Compound, Symmetry, System, Theory, Remark, Result, measured
YCd4SbO4, "P4/mmm, #123", -, PET-OMat-S (machine-learned potential), -, elastic constant C44 29.95 GPa, -
HgS, "P6_3mc, #186", (0001)-plane biaxial strain: +0.75%, PBEsol, -, "energy relative to the unstrained cell 0.799 meV/atom; mean in-plane stress, positive in tension 0.717 GPa", -
K2NiF4-type Sr2RuO4, -, (001)-plane biaxial strain: -1.6%, PBE, -, "density of states within about 0.2 eV of the Fermi level 0.443 states/eV per atom; spin polarisation near the Fermi level 8.35 %; largest spin moment on one atom 0.140 μB; energy relative to the unstrained cell 7.441 meV/atom; mean in-plane stress, positive in tension -5.568 GPa", -
Ge2BiGaTe5, "P3m1, #156", "under uniaxial strain of +3% in the [1-100] direction, other dimensions fixed", r²SCAN+rVV10, "doubtful: the cells may differ in a second way, such as a distortion that only some of them made, so their differences needn't come from the stated change", density of states within about 0.2 eV of the Fermi level 0.325 states/eV per atom; energy relative to the unstrained cell 2.295 meV/atom, -
K2NiF4-type Ba2ZrO4, -, -, rigid-ion Morse (force field), -, volume 17.0 Å³ per atom, volume 17.16 Å³/atom (diffraction)
β-quartz GeO2, -, -, PBE, doubtful, mean distance to the nearest neighbour 1.766 Å; mean distance from the Ge site to its 4 nearest neighbours 1.766 Å, -
antiperovskite La3AlC, -, -, PBEsol, -, lattice constant a 5.135 Å; density 5.590 g/cm³; mean distance to the nearest neighbour 2.780 Å; shortest distance from C to its first shell of neighbours 2.567 Å; longest distance from C to its first shell of neighbours 2.567 Å, -
Ni3Pd, "Pmmn, #59", -, SevenNet-l3i5 (machine-learned potential), -, formation energy 0.01 eV per atom, -
SnSbCl, P3m1, -, PBE+D3(BJ), doubtful, density of states within about 0.2 eV of the Fermi level 0.237 states/eV per atom, -
ordered W0.5Mo0.5Al5, "P312, #149", (0001)-plane biaxial strain: +2%, PBEsol, -, lattice constant a 4.980 Å; lattice constant c 8.761 Å; density 4.851 g/cm³; mean distance to the nearest neighbour 2.742 Å; shortest distance from W to its first shell of neighbours 2.741 Å; longest distance from W to its first shell of neighbours 2.875 Å, -
InScO3, "P3m1, #156", (11-20)-plane biaxial strain: -2.4%, HSE06, -, calculated band gap 3.68 eV, -
ordered Ge0.25Si0.75O2, "C2, #5", uniaxially strained by +1.6% along [010], PBEsol, -, electron effective mass 0.61 electron masses, -